First-principles data

When thorium monosulfide (space group Fm-3m) is calculated with DFT-PBE, the formation energy is -1.86 eV/atom. In experiments on it, the formation enthalpy is -418.7 kJ/mol (face-centred cubic).

When La3Al (space group I-4) is calculated with DFT-r2SCAN, the calculated band gap is 0.00 eV. Experimentally, La3Al (P63/mmc) has a band gap of 0 eV (a metal, no gap).